Computed values

At the GW (G₀W₀@r2SCAN) level, HgP2 [P6_3/mmc, No. 194] shows a calculated Eg^dir of 0.93 eV, a VBM quasiparticle weight Z of 0.77, a spectral weight of the quasiparticle peak at the CBM of 0.78, a bandgap calculated with spin–orbit coupling (SOC) of 0.69 eV and a calculated minimum direct band gap with spin-orbit coupling of 0.91 eV.
According to HSE06, BaZrGe3O9 [P-6c2, No. 188] has a calculated Eg^dir of 5.72 eV and a bandgap calculated with spin–orbit coupling (SOC) of 5.61 eV.
At the HSE06 level, CuAuF5 [C2/c, No. 15] shows a calculated Eg^dir of 3.98 eV and a bandgap calculated with spin–orbit coupling (SOC) of 3.92 eV.
At the HSE06 level, RbWSbO6 [Ima2, No. 46] shows a calculated Eg^dir of 4.64 eV, a bandgap calculated with spin–orbit coupling (SOC) of 4.40 eV and a calculated minimum direct band gap with spin-orbit coupling of 4.52 eV.
At the HSE06 level, KCu2VSe4 [Ama2, No. 40] shows a calculated Eg^dir of 1.79 eV and a bandgap calculated with spin–orbit coupling (SOC) of 1.75 eV.
According to HSE06, AgCdF6 [P-1] has a calculated Eg^dir of 1.97 eV.
According to HSE06, Na3Cd2IrO6 [C2/m, No. 12] has a calculated Eg^dir of 1.31 eV.
According to HSE06, hexagonal BaTiO3 has a calculated Eg^dir of 3.32 eV and a bandgap calculated with spin–orbit coupling (SOC) of 3.32 eV. Experimentally, BaTiO3 (P4mm) has a smallest direct gap of 3.05 eV (298 K, optical absorption). Experimentally, BaTiO3 (tetragonal, P4mm) has a band gap of 3.3 eV.
According to HSE06, KNbOBr2Cl2 [C2] has a calculated Eg^dir of 2.97 eV, a bandgap calculated with spin–orbit coupling (SOC) of 2.83 eV and a calculated minimum direct band gap with spin-orbit coupling of 2.83 eV.
At the HSE06 level, CsPb2PuBr8 [P2/m, No. 10] shows a calculated Eg^dir of 3.34 eV.
At the HSE06 level, Ba4Re2O9(BO3) [Cm, No. 8] shows a calculated Eg^dir of 1.69 eV.
According to HSE06, Sr2YTaO6 [Fm-3m] has a calculated Eg^dir of 5.05 eV, a bandgap calculated with spin–orbit coupling (SOC) of 4.97 eV and a calculated minimum direct band gap with spin-orbit coupling of 4.97 eV. In experiments on Sr2YTaO6 (P21/c), the band gap is 4.7 eV (powder, diffuse reflectance) and the optical gap is 4.7 eV (at room temperature, from the onset of optical absorption).
At the r2SCAN+rVV10 level, C16H12BrN3S [P-1, No. 2] shows a calculated Eg^dir of 1.09 eV.
At the HSE06 level, C9H16Cl2NO8Pr [P-1, No. 2] (remark: 4f levels left out) shows a calculated Eg^dir of 4.38 eV.
At the HSE06 level, Ba3Mn2ScO9 [P6_3/mmc, No. 194] shows a calculated Eg^dir of 0.40 eV.
According to HSE06, C9H13NO10 [P-1] has a calculated Eg^dir of 4.87 eV and a bandgap calculated with spin–orbit coupling (SOC) of 4.87 eV.